Calculated properties

Crystal	Space group	System	Theory	Theoretical largest gap near E_F [eV]	Theoretical energy gap between occupied and unoccupied states [eV]	measured
CdZnSSe	P3m1, #156	neutral selenium vacancy (V_Se) (next to 3 Cd and 1 Zn), 32-atom cell	HSE06@PBE	1.794	1.794	Cd0.5Zn0.5S0.5Se0.5 (wurtzite, P63mc): band gap 2.43 eV (film, 300 K, optical transmission)
Si2GeSn	R3m, #160	neutral tin on the germanium site (Sn_Ge), 52-atom cell	PBE0	1.126	1.126	-
Na2BiSbO6	R3, #146	cadmium substituting for sodium (Cd_Na) (site 2 of 2), 1 in 8	DFT (PBEsol)	1.558	0.000	-
CaCdF4	R-3m	-	WC	4.184	4.184	-